Calculated properties

We ran vdW-DF3-opt1 on tetragonal Cu5Rh (No. 123) and found that its calculated band gap is 0.0 eV.
When the (11-20) surface of Ti2RhNiSb2 (R3m) (8.4 Å film) is calculated with GGA-PBEsol, the mean distance to the nearest neighbour is 2.486 Å, the distance between the film's outermost nuclei is 6.793 Å and the shortest distance between two atoms is 2.381 Å.
When the (100) face of orthorhombic Zn2MnN3 (No. 36) (9.4 Å film) is calculated with r²SCAN (remark: not the ground state), the mean distance to the nearest neighbour is 1.822 Å, the distance between the film's outermost nuclei is 7.648 Å and the shortest distance between two atoms is 1.712 Å.
We ran LDA on Sr2PdAl (R3m) and found that its density of states within about 0.4 eV of the Fermi level is 0.773 states/eV per atom.
We ran HSE on a neutral missing O atom (V_O) (next to 1 Al) in cubic AlIn4CuO8 (No. 216) (28-atom cell) and found that its net spin moment of the cell is 0.000 μB and its largest spin moment on one atom is 0.000 μB.
We ran HSE on a substitutional Zn impurity at the Pb site (Zn_Pb) in rock salt PbSe (No. 225) (1 in 16) and found that its calculated widest gap near the Fermi level is 0.823 eV and its calculated gap between filled and empty levels is 0.823 eV. In the lab, undoped PbSe (Fm-3m) shows a band gap of 0.27 eV (powder, diffuse reflectance).
We ran r²SCAN+rVV10 on Te substituting for S in GeS2 (P42/nmc) (1 in 16) and found that its substitution energy is 1.0 eV.
When the (110) face of tetragonal CuPd2V (No. 123) (9.6 Å film) is calculated with HSE, the calculated band gap is 0.0 eV.
We ran r²SCAN+rVV10 on a sheet of CoTeS (P3m1) (1 layer) and found that its mean distance to the nearest neighbour is 2.342 Å, its height between the outermost atoms is 2.831 Å and its lattice constant a is 3.338 Å.
When the (11-20) face of trigonal PbMg2S3 (No. 164) (3.8 Å film) is calculated with r²SCAN, the electron affinity is 2.9 eV.
When a 2D slab of rhombohedral BiSbSe2Te (No. 160) (1 layer) is calculated with r²SCAN+D3(BJ), the cleavage energy is 0.3 J/m2.
We ran TM on a neutral missing Pd atom (V_Pd) (site 5 of 5) in tetragonal ordered Zr0.5Ti0.5Pd7 (No. 123) (32-atom cell) and found that its density of states within about 0.4 eV of the Fermi level is 0.934 states/eV per atom.
When monoclinic Ir3Co5RhTi3 (No. 10) is calculated with r²SCAN (remark: doubtful: two programs disagree under PBEsol), the volume is 13 Å³/atom.
When Ca2Ga3Al (Cm) is calculated with PET-OMAD-S (machine-learned potential), the volume is 21 Å³/atom.
When the (010) face of monoclinic ordered PbCdS1.5Te0.5 (No. 8) (8.2 Å film) is calculated with GAM (remark: doubtful: it includes the strain energy of another functional's geometry), the surface energy is 0.1 J/m2.
When the (10-10) surface of MgYAl4 (P-3m1) (9.5 Å film) is calculated with r²SCAN, the surface energy is 1.1 J/m2.
When the neutral Ba self-interstitial (Ba_i) in tetragonal AlMg3Ba2Ge4 (No. 115) (30-atom cell, from the pure elements) is calculated with mBEEF (remark: doubtful: it includes the strain energy of another functional's geometry), the defect formation energy is 3.6 eV.
We ran r²SCAN on the (010) face of orthorhombic Ni4Pt3Fe (No. 71) (3.7 Å film) and found that its mean distance to the nearest neighbour is 2.469 Å, its distance between the film's outermost nuclei is 2.142 Å and its shortest distance between two atoms is 2.424 Å.
When the (11-20) face of rhombohedral OsKF6 (No. 148) (11.3 Å film) is calculated with vdW-DF-C09, the surface energy is 0.3 J/m2.
When a neutral O vacancy (next to 1 Mo, 1 Nb and 1 V) in VMo2NbO8 (Cmmm) (24-atom cell, from the pure elements) is calculated with r²SCAN (remark: not the ground state), the defect formation energy is 5.6 eV.
We ran r²SCAN on As substituting for P (site 1 of 2) in Ba3In2P4 (C2/c) (1 in 16) and found that its substitution energy is -0.2 eV.
When the (010) face of monoclinic TiMn2S4 (No. 8) (8.0 Å film) is calculated with GGA-PBEsol (remark: doubtful), the net moment is 0.5 μB/atom.
When hexagonal Bi2GaZr6 (No. 189) is calculated with GGA-PBEsol, the elastic Debye temperature is 298.3 K.
We ran HSE on orthorhombic HfCa6Se5S3 (No. 42) and found that its calculated band gap is 2.9 eV.